compound & symmetry & system & experiment & method & result \\
\hline
GeSi$_9$ & No. 160 & +2% [1-100] uniaxial strain & - & SevenNet-0 (machine-learned potential) & atomic volume 20.9 Å3/atom \\
Mo$_2$TaW$_5$ & No. 6 & - & - & rev-vdW-DF2 & calculated band gap E$_g$ 0.00 eV \\
wurtzite-derived GeMgN$_2$ & - & +3% [010] uniaxial strain & GeMgN2 (Pna21): band gap 4.28 eV (film, optical transmittance) & WC & calculated minimum direct band gap 2.657 eV \\
Bi$_2$SeTe & No. 156 & biaxially strained by +1% in the (0001) plane & - & PET-OMat-S+D3(BJ) (machine-learned potential) & strain energy per atom 1.119 meV per atom; mean biaxial stress (tension positive) 0.520 GPa \\